Simulation summary

Task: estimate the HISS result for rhombohedral GeInTe₂ (R3̄m).
Answer: theoretical band gap 0.0 eV

Q: What does DFT-LDA give for rhombohedral Br₂ClK (R3̄m)?
A: The volume is 41 Å³/atom.

Task: estimate the PET-OMAD-S (machine-learned potential) result for cubic Sb₃Sc₄Se (Pm3̄m).
Answer: longitudinal speed of sound in a polycrystal 4.819 km/s, transverse speed of sound in a polycrystal 2.752 km/s and elastic Debye temperature 318.5 K

Task: estimate the LAK result for AgIn (P4/nmm).
Answer: density of states within about 0.2 eV of the Fermi level 0.383 states/eV per atom

Task: estimate the r2SCAN meta-GGA result for 4H hexagonal Ag (ε_[112̄0] = +1.2%, uniaxial).
Answer: density of states within about 0.2 eV of the Fermi level 0.267 states/eV per atom, mean Fermi velocity 14.18 10⁵ m/s, energy relative to the unstrained cell 0.752 meV/atom and uniaxial stress, positive in tension 1.121 GPa

Q: What does MS2 give for monoclinic potassium lithium tin sulfide (KLiSnS₂) (C2/m) (pressure: 2 GPa)?
A: The theoretical smallest direct gap is 2.040 eV.

Task: estimate the r2SCAN meta-GGA result for cubic scandium indium oxide (Sc₆In₂O) (Fm3̄m).
Answer: volume 20 Å³/atom

Task: estimate the DD-r²SCANH+SOC result for rhombohedral rubidium potassium gold antimonide (Rb₂KAu₃Sb₂) (R3̄m) (pressure: 2 GPa).
Answer: theoretical band gap 1.7 eV

Q: What does GGA-PBEsol give for tetragonal calcium gallium nitride (Ca₃GaN₃) (P4/mmm)?
A: The theoretical band gap is 0.0 eV.

Task: estimate the MN12-SX result for tetragonal C₃GeSi₄ (I4̄2m).
Answer: theoretical smallest direct gap 1.023 eV

Q: What does r2SCAN meta-GGA give for CsBi2F7 (Cmmm) (-0.75% uniaxial strain along [001])?
A: The energy relative to the unstrained cell is 0.419 meV/atom and the uniaxial stress, positive in tension is -0.905 GPa.

Task: estimate the GGA-PBEsol result for monoclinic calcium tin oxide (Ca₂Sn₃O₈) (C2/m).
Answer: volume 14 Å³/atom

Task: estimate the r2SCAN meta-GGA result for tetragonal ordered Si₀.₅Ge₀.₅ (P4₃22) (ε_[001] = -1.2%, uniaxial).
Answer: mean transverse strain 0.330 %

Task: estimate the PET-MAD-S 1.6 (machine-learned potential) result for cubic tungsten oxide (WO₂) (Fm3̄m) (under biaxial strain of +0.5% in the (001) plane).
Answer: volume 10 Å³/atom
Experiment gives unstrained WO2 (P21/c) a volume of 11.09 Å³/atom (diffraction).

Q: What does vdW-DF3-opt1 give for graphite (C) (P6₃/mmc) (ε_[11̄00] = -1%, uniaxial)?
A: The volume is 9 Å³/atom.
Experiment gives unstrained C (P63/mmc) a volume of 8.82 Å³/atom (diffraction).

Task: estimate the GGA-PBEsol result for KAg2RhF6 (R-3).
Answer: volume 15 Å³/atom

Task: estimate the HSE06 hybrid DFT result for orthorhombic lead oxide (PbO₂) (Pnma).
Answer: energy of formation -0.7 eV/atom
As measured, PbO2 (tetragonal, P42/mnm) has a formation enthalpy of -0.957 eV/atom.

Q: What does r2SCAN meta-GGA give for tetragonal ordered Hg₀.₂Cd₀.₈Se (I4̄)?
A: The hole mass (harmonic mean over directions) is 0.173 m_e.

Task: estimate the GGA-PBEsol result for Sr2AgP (R-3m) (remark: without LO-TO splitting).
Answer: top optical phonon 213 cm-1

Q: What does rev-vdW-DF2 give for Y2TiInN (P4/mmm) (on the lattice of Y2HfInN)?
A: The density of states within about 0.2 eV of the Fermi level is 0.657 states/eV per atom, the spin polarisation near the Fermi level is 23.86 % and the largest spin moment on one atom is 0.779 μB.

Task: estimate the r2SCAN meta-GGA result for rhombohedral intermetallic La₂NiZn (R3m).
Answer: density of states within about 0.2 eV of the Fermi level 1.081 states/eV per atom, mean Fermi velocity 2.337 10⁵ m/s, Drude plasma energy (mean over directions) 2.740 eV, Drude plasma energy (in the basal plane) 3.066 eV, Drude plasma energy (along c) 1.929 eV and resistivity times mean free path, ρλ (mean over directions) 19.57 10⁻¹⁶ Ω m²

Q: What does TASK give for tetragonal BrHfI₅Na₂ (I4mm) (remark: doubtful)?
A: The hole mass (harmonic mean over directions) is 1.212 m_e.

Q: What does PET-OMAD-S (machine-learned potential) give for rhombohedral gold tin antimonide (AuSn₂Sb) (R3̄m)?
A: The bulk modulus is 66 GPa.

Task: estimate the rVV10 result for trigonal lead cadmium telluride (PbCdTe₂) (P3m1).
Answer: mean electron mass 0.31 m_e